First-principles data

At the PBEsol level, gadolinium vanadate (GdVO4) in P4/nbm, no. 125 shows a theoretical band gap of 2.15 eV.
According to HSE06, Ti2VPd3Ge3 in Amm2, no. 38 (remark: not the ground state; doubtful) has a theoretical band gap of 0.00 eV.
At the HSE06 level, tin disulfide (SnS2) in Fd-3m, no. 227 (-3.6% [001] uniaxial strain, lateral dimensions fixed) shows a mean distance to the nearest neighbour of 2.530 Å, a shortest distance from Sn to its first shell of neighbours of 2.530 Å and a longest distance from Sn to its first shell of neighbours of 2.564 Å.
At the PBEsol level, ordered Al0.25Ga0.75N in Pmm2, no. 25 shows a volume of 11.1 Å³/atom.
According to r2SCAN, Ti5VAl2C4 in P3m1, no. 156 has a density of states within about 0.4 eV of the Fermi level of 0.345 states/eV per atom.
At the PBEsol level, rock-salt scandium nitride in Fm-3m, no. 225 (uniaxial [111] strain of +3%) (remark: without LO-TO splitting) shows a highest zone-center phonon of 293 cm-1. In the lab, ScN (Fm-3m) shows a highest zone-centre phonon of 340.7 cm⁻¹ (film, spectroscopic ellipsometry).
According to SCAN, Sr2MgH6 in P-3m1, no. 164 has a volume of 12.0 Å³/atom.
At the AM05+U level, delafossite CuScO2 in R-3m shows a density of states within about 0.2 eV of the Fermi level of 0.837 states/eV per atom, a mean Fermi velocity of 1.982 10⁵ m/s, a spin polarisation near the Fermi level of -38.77 % and a largest spin moment on one atom of 0.632 μB.
At the LDA level, Ag3VTe4 in P-43m, no. 215 (remark: doubtful) shows an electron effective mass of 1.41 m_e.
At the r2SCAN level, Ba2ScO3F in P4/nmm (-1.6% uniaxial strain along [001]) shows a volume of 16.6 Å³/atom.
According to PBEsol, ordered Ga0.25Al0.75N in R3m, no. 160 (under biaxial strain of +2% in the (0001) plane, other dimensions fixed) has an energy relative to the unstrained cell of 12.91 meV/atom and a mean in-plane stress, positive in tension of 9.374 GPa.
According to r2SCAN, HfPbO4 in I41md, no. 109 (remark: doubtful) has a density of 9.361 g/cm³ and a mean distance to the nearest neighbour of 2.098 Å.
At the r2SCAN level, Zr3Ti3CuSe2 in P-62m, no. 189 shows a density of states within about 0.2 eV of the Fermi level of 0.493 states/eV per atom.
According to HSE06, Hf3Pt2 in C2/m, no. 12 (remark: doubtful: this method may have relaxed the cell to another structure than the given one) has a density of states within about 0.4 eV of the Fermi level of 0.659 states/eV per atom.
At the r²SCAN+SOC level, ZrTa2C in Cmmm, no. 65 (under biaxial strain of +2% in the (001) plane, other dimensions fixed) shows a theoretical band gap of 0.00 eV.
According to PBEsol, TeSeO4 in C2221, no. 20 has a static dielectric constant of 54.2.
At the HISS level, HfNb2WP4 in Pmm2, no. 25 shows a volume of 15.6 Å³/atom.
According to LDA, Ag2CuAl9 in P-3m1, no. 164 (remark: doubtful) has a density of states within about 0.4 eV of the Fermi level of 0.315 states/eV per atom.
According to MEAM (force field), Pt3Cu2 in R-3m, no. 166 has a volume of 14.1 Å³/atom.
According to PET-OMat-S (machine-learned potential), Ca2RuNi2 in Immm, no. 71 (remark: without LO-TO splitting) has a highest zone-center phonon of 253 cm-1.
According to MACE-MPA-0 (machine-learned potential), HfPd2O6 in P-31m, no. 162 has a bulk modulus of 198 GPa.
According to r²SCAN+rVV10, MoTeS4 in P2/m, no. 10 ((100) plane strained biaxially by +2%) has a lattice constant a of 6.094 Å, a lattice constant b of 3.729 Å, a lattice constant c of 6.548 Å, a density of 4.191 g/cm³, a mean distance to the nearest neighbour of 2.503 Å and a shortest distance from Te to its first shell of neighbours of 2.609 Å.
According to LDA, Co2FeAl in Fm-3m (-2.4% uniaxial strain along [001]) has a magnetic moment of 1.18 μB/atom. Measurements on unstrained Co2FeAl (Fm-3m) find a saturation moment per atom of 1.38 μB (at 4.2 or 5 K).
At the HSE06 level, MoInO4 in Cmmm, no. 65 shows a bulk modulus of 213 GPa.
According to PBEsol, ScTiNi4Al2 in P4/mmm, no. 123 (lattice parameters set to ScTiCu4Al2 values) has a resistivity at 300 K of 33.6 μΩ cm.
At the PBEsol level, TiIrAs in P-62m, no. 189 shows a lowest optical phonon at the zone centre (negative if imaginary) of 55.76 cm⁻¹.
At the r2SCAN level, lithium hexafluorotitanate (Li2TiF6) in P-31m, no. 162 (remark: doubtful) shows a hole mass (harmonic mean over directions) of 2.148 m_e.
According to HSE06, ordered Ga0.5Al0.5BN2 in Pm, no. 6 ((010) plane strained biaxially by +3%) has a theoretical smallest direct gap of 4.857 eV, an energy relative to the unstrained cell of 30.79 meV/atom and a mean in-plane stress, positive in tension of 19.63 GPa.
According to r2SCAN, ceria (CeO2) in Fm-3m, no. 225 (+3% shear deformation between [001] and [110]) has a static dielectric constant of 28.4. Experiment gives unstrained CeO2 (Fm-3m) a static permittivity of 26 (bulk).
At the EAM (force field) level, Zr4NiCu in Cmmm, no. 65 (remark: without LO-TO splitting) shows a highest zone-center phonon of 235 cm-1.
According to PBEsol, YHfZr in P3m1, no. 156 has a bulk modulus of 72 GPa.
At the PBEsol level, V2MoSi in Ama2, no. 40 shows a bulk modulus of 231 GPa.